Simulation summary

Task: estimate the PET-OMAD-S (machine-learned potential) result for ZnPb4Se4S4 (space group R3m).
Answer: shear modulus (Hill average) 7.37 GPa, Young's modulus (Hill average) 20.56 GPa, elastic constant C11 48.56 GPa, elastic constant C12 27.79 GPa, elastic constant C13 23.19 GPa and elastic constant C33 49.50 GPa

Task: estimate the r2SCAN result for HfLaNO2 (space group Pmma, #51) (remark: doubtful: it includes the strain energy of another functional's geometry).
Answer: formation energy -3.10 eV per atom

Q: What does MACE-MPA-0 (machine-learned potential) give for Cr2Ta5WN8 (space group C2/m, #12)?
A: The lowest optical phonon at the zone centre (negative if imaginary) is 63.91 cm⁻¹.

Q: What does PBE0@PBE give for orthorhombic tridymite (SiO2) (space group C2221, #20)?
A: The theoretical smallest direct gap is 8.061 eV.
As measured, SiO2 (P42/mnm) has an optical gap of 8.75 eV (single crystal, 290 K, optical absorption threshold).

Task: estimate the PET-MAD-S 1.6 (machine-learned potential) result for ordered Mg0.5Zn0.5O (space group P3m1, #156) (+1.5% biaxial strain in the (11-20) plane).
Answer: volume 12.0 Å³ per atom

Q: What does PBE+D3(BJ) give for W2V2S7Se (space group Pm) (on the lattice of W2Mo2S7Se)?
A: The mean distance to the nearest neighbour is 2.371 Å and the mean distance from the V site to its 6 nearest neighbours is 2.366 Å.

Q: What does SevenNet-l3i5 (machine-learned potential) give for BaSiCO (space group P3m1) (remark: without LO-TO splitting)?
A: The highest zone-center phonon frequency is 1030 cm⁻¹.

Q: What does PBE give for La2ScAlO6 (space group P4/mmm) (at 3 GPa)?
A: The theoretical band gap is 2.96 eV.

Task: estimate the r2SCAN result for LaCoCuSi2 (space group I-4m2) (remark: doubtful: it includes the strain energy of another functional's geometry).
Answer: formation energy -0.59 eV per atom

Task: estimate the r2SCAN+D3(BJ)-ATM result for delta′-LiAl3 (space group Pm-3m).
Answer: lowest optical phonon at the zone centre (negative if imaginary) 231.7 cm⁻¹

Task: estimate the PBE result for Ga2NAs (space group P3m1, #156).
Answer: volume 17.4 Å³ per atom

Q: What does PET-OMat-S+D3(BJ) (machine-learned potential) give for ordered Ge2.5Si0.5N4 (space group R-3m, #166)?
A: The lowest optical phonon at the zone centre (negative if imaginary) is 150.6 cm⁻¹.